Computed values

With r²SCAN, we obtain for ordered Sr0.5Ca0.5O (P4/mmm, no. 123) an E_f of -3.0 eV per atom. With rVV10, we obtain for TiTe2 (P6_3mc, no. 186) (remark: without LO-TO splitting) an ω_max(Γ) of 259 cm⁻¹. With TM, we obtain for CdAs2 (I4_122, no. 98) (-0.75% uniaxial deformation along [110]) a computed bandgap energy of 0.4 eV. In the lab, unstrained CdAs2 (tetragonal, I4122) shows a band gap of 1.0 eV. Calculations on MnNb2Zr (Immm, no. 71) with DFT-LDA yield an average volume per atom of 16 A^3/atom. Calculations on Mn2B (I4/mcm, no. 140) (+2% (100) biaxial strain) with DFT-LDA yield an average volume per atom of 8 A^3/atom. Experiment gives unstrained Mn2B (I4/mcm) a volume of 9.29 Å³/atom (diffraction). With N12, we obtain for KRb2Cu3AsP (R3m) a hole eff. mass (directional harmonic avg.) of 1.139 m₀ and a mixing enthalpy with respect to R-3m KRb2Cu3P2 and R-3m KRb2Cu3As2 of 0.687 meV atom⁻¹. Calculations on ordered Cd0.5Mg0.5S (Pmn2_1, no. 31) (+2.4% uniaxial deformation along [001]) with GGA-PBEsol yield a computed bandgap energy of 1.8 eV. With r²SCAN, we obtain for AlTi3 (Pmmn, no. 59) an aggregate shear-wave velocity VS of 4.125 km s⁻¹ and a Debye temperature from elastic constants of 534.3 K. In experiments on Ti0.75Al0.25 (alloy, α2), the Debye temperature is 495 K (calorimetric, low-temperature calorimetry). With WC, we obtain for LiSbSe2 (R-3m) (remark: doubtful: it includes the strain energy of another functional's geometry) an E_f of -0.6 eV per atom. Calculations on zinc-blende BP (F-43m) with AFQMC yield a cohesive energy (E_coh) of 5.263 eV per atom. As measured, it has a cohesive energy of 984 kJ/mol (heats of formation). Calculations on RuBr3 (C2/m, no. 12) with r²SCAN+rVV10 yield a softest optical mode frequency at q = 0 (negative if unstable) of 66.12 cm⁻¹. Calculations on Mg3HgTe4 (P-43m) with SG4 yield a frequency of the highest optical mode at Γ in the computed cell of 264.9 cm⁻¹ and a mixing enthalpy with respect to F-43m HgTe and F-43m MgTe of 9.270 meV atom⁻¹. With r²SCAN, we obtain for 6H-ZnS an average volume per atom of 20 A^3/atom. Experimentally, ZnS (16-layer polytype, P63mc) has a volume of 19.78 Å³/atom (diffraction). Calculations on Ag2Ta (Cmcm, no. 63) with EAM (force field) yield an average volume per atom of 18 A^3/atom. Calculations on Ga3InP2Sb2 (P-4m2, no. 115) with HSE12 yield a computed bandgap energy of 0.9 eV. Calculations on GaZn2LiO4 (I-42m, no. 121) with HSE yield an average volume per atom of 11 A^3/atom.